First-principles data

alpha-boron suboxide
functional: PBEsol+D3(BJ)
remark: doubtful
mh* (harmonic average over directions): 0.545 m0

Pb2NbZrO6 (space group P4/mmm)
functional: SevenNet-0 (machine-learned potential)
mean atomic volume: 14 A^3/atom

Na2Re2AsP (space group P4mm)
functional: PBE
formation energy per atom: -0.1 eV atom⁻¹

perovskite-type RbNbO3 (space group Amm2), -3% biaxial strain in the (001) plane
functional: PBEsol
remark: without LO-TO splitting
highest phonon wavenumber at q = 0 (without LO–TO splitting): 634 1/cm

wurtzite zinc selenide (space group P6_3mc), +1% equibiaxial strain in (0001)
functional: PET-MAD-S 1.6 (machine-learned potential)
mean atomic volume: 23 A^3/atom
measured: unstrained ZnSe (P63mc): volume = 22.39 Å³/atom (diffraction)

MgSnO2 (space group P4/nmm)
functional: r2SCAN+D3(BJ)-ATM
energy relative to the Imma ordering: -35.12 meV per atom

Pb2Si3C3Sn2 (space group R3m), at 4 GPa
functional: LDA
ΔV/V: -4.814 %

AuAgGa6 (space group R-3m)
functional: PBE
mean atomic volume: 20 A^3/atom

In2AlP2Bi (space group P3m1)
functional: PBE
calculated density: 5.158 g cm⁻³
⟨dNN⟩: 2.553 Å
a-axis length: 4.251 Å
lattice parameter c: 10.86 Å
avg. NN distance at the Bi site (4 neighbors): 2.878 Å

ScAu2 (space group Fd-3m)
functional: SevenNet-l3i5 (machine-learned potential)
remark: without LO-TO splitting
highest phonon wavenumber at q = 0 (without LO–TO splitting): 208 1/cm

EuRu2Ge2 (space group I4/mmm)
functional: PBE
calculated density: 8.840 g cm⁻³
⟨dNN⟩: 2.624 Å
a-axis length: 4.296 Å
lattice parameter c: 10.16 Å
avg. NN distance at the Ru site (4 neighbors): 2.448 Å
measured: a = 4.276, c = 10.204 Å (CeAl2Ga2 type)

LiLa2FeO6 (space group R-3), +2.4% biaxial strain in the (0001) plane, other dimensions held
functional: r²SCAN
mh* (harmonic average over directions): 1.334 m0
largest atomic spin magnetic moment: 2.588 μ_B
energy difference ΔE with respect to the unstrained lattice: 10.28 meV per atom
mean in-plane stress σ∥ (positive = tensile): 6.253 GPa

Al6Se5S (space group Cm)
functional: PBE+D3
remark: doubtful
conduction-band effective mass: 0.44 m0

SnGe4Si7 (space group Cm)
functional: r²SCAN
remark: doubtful: the gap is so narrow that the bands may be inverted
conduction-band effective mass: 0.16 m0

Al8P7As (space group Pmm2), +1% strain applied along the [010] axis
functional: PBE
a-axis length: 3.914 Å
length of lattice vector b: 7.908 Å
lattice parameter c: 11.00 Å
calculated density: 2.476 g cm⁻³
⟨dNN⟩: 2.393 Å
smallest first-neighbour distance of phosphorus: 2.384 Å

Pb2SnTiO6 (space group P4mm)
functional: PBE
lowest zone-center optical phonon frequency (negative if imaginary): 30.34 1/cm
mean electronic dielectric constant ε∞: 5.922
static refractive index n(0) averaged over directions: 2.433
ne − no: -0.103